## Y3CuAl5 in P-62m
PET-MAD-S 1.6 (machine-learned potential) results
lowest optical phonon at the zone centre (negative if imaginary): 112.9 cm⁻¹

## ordered MgS0.5Te0.5 in I-42d, tetragonal, 1 GPa
HSE06 hybrid DFT results
calculated band gap: 3.45 eV

## BeZn2CdSe4 in P-42m, tetragonal
evGW0@r2SCAN results
calculated smallest direct gap: 2.764 eV

## Sn2PbO6 in Cm
SevenNet-l3i5 (machine-learned potential) results
formation energy: -1.31 eV/atom

## Nb2PtAu in P4/mmm, tetragonal
r2SCAN-L results
volume: 17.0 Å³/atom

## Nb2CoAl8 in P4/mmm
DFT (PBEsol) results
calculated band gap: 0.00 eV

## Mg2AsH in R-3m, rhombohedral
r2SCAN meta-GGA results
remark: doubtful
hole mass (harmonic mean over directions): 0.404 m_e

## NbMo2C2N in Amm2, orthorhombic
PET-OMat-S (machine-learned potential) results
volume: 10.7 Å³/atom

## löllingite (FeAs2)
BEEF-vdW results
formation energy: -0.19 eV/atom
measured: formation enthalpy -44 kJ/mol (orthorhombic)

## ordered WSe0.25Te1.75 in Cm, monoclinic, uniaxially strained by +0.8% along [001]
rVV10 results
lowest optical phonon at the zone centre (negative if imaginary): 20.48 cm⁻¹

## AgBS2 in C2/c, monoclinic, biaxial ε∥ = -2%, (001) plane
rVV10 results
volume: 19.4 Å³/atom

## BaCa2As2 in P-3m1, trigonal, constrained to the BaCa2P2 lattice
HSE06 hybrid DFT results
calculated smallest direct gap: 2.158 eV

## Ga3Al2P4As in R3m
HSE06 hybrid DFT results
calculated band gap: 2.11 eV

## PtAu4 in I4/m, tetragonal, biaxial ε∥ = +0.75%, (100) plane
PET-OMAD-S (machine-learned potential) results
volume: 16.5 Å³/atom

## NiGe in P213, cubic
r2SCAN meta-GGA results
density: 8.559 g/cm³
mean distance to the nearest neighbour: 2.428 Å
lattice constant a: 4.671 Å
mean distance from the Ge site to its 7 nearest neighbours: 2.504 Å

## TiMo3Si2C6 in P3m1, trigonal, uniaxially strained by +0.75% along [0001]
DFT (PBEsol) results
lowest optical phonon at the zone centre (negative if imaginary): 43.88 cm⁻¹

## Cs2NbO3F in I4mm, tetragonal
DFT-LDA results
remark: doubtful: it includes the strain energy of another functional's geometry
formation energy: -2.85 eV/atom

## BiSeBr in P21/m, monoclinic, constrained to the BiTeBr lattice
DFT-LDA results
calculated band gap: 1.08 eV
measured: unstrained BiSeBr (Pnma): band gap 1.5 eV (experimental value quoted from Springer Materials)

## MgCdZn3SSe4 in Cm
DFT (PBEsol) results
formation energy: -0.77 eV/atom

## AgHg2InSe4 in I-42m
r2SCAN meta-GGA results
volume: 28.8 Å³/atom

## CaCuTeF in P4/nmm, +0.75% biaxial strain in the (001) plane
DFT-LDA results
volume: 17.9 Å³/atom

## CoPt3Al4 in R3, rhombohedral
TM results
remark: doubtful: it includes the strain energy of another functional's geometry
energy of mixing from PtAl and CoAl in the P213 structure: 29.05 meV/atom

## Nb4ZnSnC2 in P-6m2, hexagonal
DFT (PBEsol) results
remark: without LO-TO splitting
highest zone-center phonon frequency: 657 cm-1

## Ba2CaScSb2 in P-4m2
r2SCAN meta-GGA results
lowest optical phonon at the zone centre (negative if imaginary): 46.30 cm⁻¹

## AgCuCdSnSeS3 in P1, triclinic, biaxial ε∥ = -3%, (010) plane
r2SCAN meta-GGA results
lowest optical phonon at the zone centre (negative if imaginary): 39.35 cm⁻¹

## ScSn2TaO6 in Amm2, orthorhombic
r2SCAN meta-GGA results
remark: without LO-TO splitting
highest zone-center phonon frequency: 745 cm-1

## WZn2Ga in P4/mmm, tetragonal
DFT (PBEsol) results
elastic constant C13: 138.8 GPa
elastic constant C33: 197.9 GPa
elastic constant C44: 92.70 GPa
Drude plasma energy (mean over directions): 5.288 eV
Drude plasma energy (in the basal plane): 5.553 eV
Drude plasma energy (along c): 4.711 eV

## NbVN2 in Pmm2, 1 + 1 superlattice
DFT (PBEsol) results
density of states within about 0.4 eV of the Fermi level: 0.189 states/eV per atom
shear modulus (Hill average): 242.1 GPa
Young's modulus (Hill average): 586.6 GPa
resistivity times mean free path, ρλ (mean over directions): 51.98 10⁻¹⁶ Ω m²
Poisson's ratio (Hill average): 0.211
longitudinal speed of sound in a polycrystal: 9.409 km/s

## SrAl2C2 in P-3m1, +1.6% biaxial strain in the (0001) plane
r2SCAN meta-GGA results
energy relative to the unstrained cell: 6.493 meV/atom
mean in-plane stress, positive in tension: 4.506 GPa

## chalcopyrite LiInS2 in I-42d, tetragonal
QSGW results
calculated band gap: 4.21 eV
measured: LiInS2 (orthorhombic wurtzite-type (beta-NaFeO2 type), Pna21): band gap 3.57 eV (single crystal, 300 K, optical absorption edge)

## FeCo2Pb in Fm-3m, cubic
r2SCAN+rVV10 results
formation energy: 0.26 eV/atom

## CaAlSb in I4/mmm, tetragonal
MS-PBEl results
formation energy: -0.47 eV/atom